Crystal & Symmetry & Case & Theory & Remark & Result & experiment \\
\hline
ordered ScIn₀.₅Ga₀.₅O₃ & R3 & - & GGA-PBEsol & - & conduction-band effective mass 0.43 m_0 & - \\
body-centered cubic tungsten & - & - & revPBE & - & theoretical band gap Eg 0.0 eV & band gap 0 eV (a metal, no gap) \\
ordered Hf₀.₇₅Zr₀.₂₅NbN₂ & P6̄m2 & - & LDA & - & density of states N(E) averaged over approximately EF ± 0.4 eV 0.363 states/eV per atom & - \\
ordered Mg₀.₅Zn₀.₅S₀.₇₅Se₀.₂₅ & P3m1 & (112̄0) surface plane, thickness t = 3.9 Å & GGA-PBEsol & - & surface energy σ 0.4 J m-2 & - \\
Fe₂O₆PbTi & R3 & - & GGA-PBE & - & maximum local spin moment 3.895 μB & - \\
BN & P-6m2 & neutral H interstitial, 36-atom cell & PBE0 & - & theoretical largest energy gap near the Fermi level 4.889 eV; theoretical HOMO-LUMO energy gap ΔEHL 0.000 eV & undoped BN (P-6m2): optical gap 6.04 eV (deep-UV cryogenic micro-photoluminescence of the exciton) \\
rock-salt HfN & Fm-3m & (001) surface, 9.0 Å film & GGA-PBEsol & - & density of states N(E) averaged over approximately EF ± 0.2 eV 0.448 states/eV per atom & - \\
Bi2TeSe2 & C2/m & sheet, 2 layers & LDA & - & ionization potential 5.5 eV & - \\
B31 nickel monosilicide & - & - & RPBE & - & density of states N(E) averaged over approximately EF ± 0.2 eV 0.262 states/eV per atom & - \\
PbS₂Ta & P6₃/mmc & Sb_{Pb}, 1 of 8 replaced & GGA-PBEsol & doubtful & density of states N(E) averaged over approximately EF ± 0.4 eV 0.335 states/eV per atom & - \\
ordered AlP₀.₂As₀.₈ & R3m & (112̄0) surface plane, thickness t = 8.0 Å & GGA-PBE & - & avg. NN distance rNN 2.425 angstrom; slab thickness between the outermost nuclei 6.604 angstrom; min. internuclear distance 2.335 angstrom & - \\
ordered Mg₀.₅Zn₀.₅O & P3m1 & - & GGA-PBEsol & - & lattice parameter a 3.261 angstrom; c lattice constant 10.28 angstrom; volumetric mass density 4.268 g/cm^3; avg. NN distance rNN 1.972 angstrom; min. internuclear distance 1.962 angstrom & - \\
corundum V2O3 & R-3c & (0001) surface, 4.7 Å film & GGA-PBEsol & doubtful & maximum local spin moment 1.339 μB & - \\
ordered Hf₀.₂₅Ti₀.₇₅N & C2/m & Hf_{Ti}⁰ (site 1 of 2), 32-atom host supercell, chemical potentials taken from the elemental phases & GGA-PBEsol & doubtful & energy of formation 0.3 eV & - \\
pyrite-type tin dioxide & Pa3̄ & - & GGA-PBE & - & lattice parameter a 5.170 angstrom; volumetric mass density 7.243 g/cm^3; avg. NN distance rNN 2.111 angstrom; mean separation ⟨d⟩ between tin and its 6 closest neighbors 2.111 angstrom & SnO2 (tetragonal, P42/mnm): density 6.85 g/cm³ (298 K) \\
KGdOSe & R3m & - & SevenNet-l3i5 (machine-learned potential) & - & elastic stiffness coefficient c44 16.66 GPa & - \\
MoNbSi₆W & Fmm2 & (100) surface plane, thickness t = 6.8 Å & GGA-PBEsol & - & avg. NN distance rNN 2.558 angstrom; slab thickness between the outermost nuclei 4.662 angstrom; min. internuclear distance 2.503 angstrom & - \\
HfS₂Se₂Sn & - & Sn_{S}⁰ in a sheet, 36-atom simulation cell & GGA-PBEsol & doubtful & workfunction 5.4 eV & - \\
IrPtSi₂ & P2₁/m & In_{Ir}, 1 of 8 replaced & GGA-PBEsol & - & lattice parameter a 5.486 angstrom; unit-cell parameter b 3.581 angstrom; c lattice constant 6.016 angstrom; average distance from the dopant site to its 10 nearest neighbors 2.721 angstrom; relative change in volume per atom 1.788 % & - \\
ordered Ta₀.₇₅Nb₀.₂₅NO & Cm & - & vdW-DF-cx & - & mean atomic volume 13 Å³/atom & - \\
CuGaSTe & Pm & free-standing 2D crystal, 2L & r²SCAN+D3(BJ) & doubtful & workfunction 4.9 eV & - \\
YCoNi4 & Cmmm & - & GGA-PBEsol & - & net spin moment 0.5 μB per atom & - \\
CdLiO₂ & R3̄m & (112̄0) surface plane, thickness t = 4.8 Å & MACE-MPA-0 (machine-learned potential) & - & surface energy σ 0.8 J m-2 & - \\
Sn3GeO8 & Immm & neutral O vacancy (site 1 of 3), 24-atom cell & GGA-PBEsol & - & average outward movement of the atoms coordinating the defect site -0.158 angstrom; maximum host-atom displacement 0.559 angstrom & - \\